Simulation summary

MACE-MPA-0 (machine-learned potential) run on BiP in R3m, at 0.5 GPa finished: atomic volume = 26 Å^3/atom
PET-OMAD-S (machine-learned potential) run on post-perovskite MgGeO3 in Cmcm, -1% biaxial strain in the (001) plane finished: atomic volume = 9 Å^3/atom; vs expt.: unstrained MgGeO3 (C2/c): volume 10.88 Å³/atom (293 K, diffraction)
HSEsol run on VIr4Pd3 in I4/mmm finished: atomic volume = 14 Å^3/atom
DFT-PBEsol run on Pd4S in P-421c finished: atomic volume = 14 Å^3/atom
SevenNet-0+D3(BJ) (machine-learned potential) run on M-YTaO4 in C2/c finished: atomic volume = 12 Å^3/atom; vs expt.: YTaO4 (P2/c): volume 12.22 Å³/atom (diffraction)
DFT (r2SCAN) run on γ''-NbNi3 in I4/mmm finished: atomic volume = 12 Å^3/atom; vs expt.: volume 12.14 Å³/atom (diffraction)
MACE-MPA-0 (machine-learned potential) run on ZrTiMoN3 in I4mm finished: atomic volume = 11 Å^3/atom
PET-OMat-S (machine-learned potential) run on Ta4V6GaSi in P-3m1 finished: atomic volume = 15 Å^3/atom
DFT-PBEsol run on IrWO4 in I41md finished: atomic volume = 11 Å^3/atom
DFT-PBEsol run on Hf6PdGa2 in P-62m finished: atomic volume = 19 Å^3/atom
N12 run on Cd6SSe2Te3 in Pmm2 finished: atomic volume = 31 Å^3/atom
DFT (r2SCAN) run on Fe2S3 in P-31c (remark: doubtful) finished: atomic volume = 15 Å^3/atom
DFT-PBEsol run on LaHgGa2Al4 in P4/mmm finished: atomic volume = 20 Å^3/atom
DFT (r2SCAN) run on YLuO3 in R-3c finished: atomic volume = 14 Å^3/atom
hybrid DFT (HSE06) run on Fe2Pt3Co7 in C2/m finished: atomic volume = 13 Å^3/atom
DFT-PBEsol run on ScCoTiSi2 in C2/m finished: atomic volume = 15 Å^3/atom
B1WC run on SnHgSe2 in I-42d finished: atomic volume = 33 Å^3/atom
PET-OMat-S (machine-learned potential) run on chalcopyrite ZnGeP2 in I-42d, -1.5% biaxial strain in the (110) plane finished: atomic volume = 20 Å^3/atom; vs expt.: unstrained ZnGeP2 (I-42d): volume 20.05 Å³/atom (diffraction)
DFT-PBEsol run on In3Al4As4Bi3 in R3m finished: atomic volume = 29 Å^3/atom
PET-OMat-S (machine-learned potential) run on Ru2CoPt4Cu in P4/mmm finished: atomic volume = 14 Å^3/atom
DFT (r2SCAN) run on Li2CdGeTe4 in I-42m finished: atomic volume = 31 Å^3/atom
hybrid DFT (HSE06) run on Ga2Al2BAs5 in R3m finished: atomic volume = 21 Å^3/atom
hybrid DFT (HSE06) run on Ag3PO4 in P-43n, +0.8% uniaxial strain along [001] finished: atomic volume = 14 Å^3/atom; vs expt.: unstrained Ag3PO4 (P-43n): volume 13.68 Å³/atom (diffraction)
r2SCAN+D3(BJ)-ATM run on ordered Zr0.5Ti0.5N in Cm finished: atomic volume = 11 Å^3/atom